| crystal | space group | theory | atomic volume [Å3/atom] | lab value |
|---|---|---|---|---|
| BaAgAu10 | Pmmm, #47 | r2SCAN | 21 | - |
| C18H16Cl2 | P-1, #2 | r2SCAN+rVV10 | 10 | volume 10.13 Å³/atom (113 K, diffraction) |
| Fe2InSnO6 | P1, #1 | r2SCAN+U | 12 | - |
| Ce3ZnAlS7 | P6_3, #173 | r2SCAN | 23 | - |
| CsCaHF2 | P4/mmm, #123 | r2SCAN | 19 | - |
| Ti4Ir5Cu | P4/mmm, #123 | r2SCAN | 14 | - |
| TlBe2NpCl8 | R-3 | r2SCAN+U | 26 | - |
| YBr4 | C2/m, #12 | r2SCAN+rVV10 | 40 | - |
| FeNi4Pt3 | C2/m, #12 | r2SCAN | 13 | - |
| CsSmTiS4 | P2_1/m, #11 | r2SCAN+rVV10 | 28 | - |
| Cs2Au3H6 | C2/m, #12 | r2SCAN | 21 | - |
| Ca6As2PN | P21/c | r2SCAN+rVV10 | 25 | - |
| Ba2FeO4 | Pnma | r2SCAN+U | 17 | - |
| Rb2KScBr6 | C2/m, #12 | r2SCAN+rVV10 | 35 | - |
| Sc4CuGaO | Cmcm | r2SCAN | 18 | - |
| Y2AuGa | Amm2, #38 | r2SCAN | 24 | - |